[PET-OMAD-S (machine-learned potential)] TaNbP₂ in Pmm2, no. 25 (remark: without LO-TO splitting): highest-frequency Γ mode without LO–TO splitting = 376 1/cm
[MACE-MPA-0 (machine-learned potential)] MnCuAg2 in P4/mmm (remark: not the ground state; without LO-TO splitting): highest-frequency Γ mode without LO–TO splitting = 189 1/cm
[PBE+D3(BJ)] rock-salt CsCl in Fm-3m (remark: without LO-TO splitting): highest-frequency Γ mode without LO–TO splitting = 98 1/cm [experiment: CsCl (Pm-3m): highest zone-centre phonon 101 cm⁻¹ (film, far-infrared transmission)]
[rigid-ion Morse (force field)] Ba₂TiSnO₆ in P4/mmm, no. 123 (remark: without LO-TO splitting): highest-frequency Γ mode without LO–TO splitting = 717 1/cm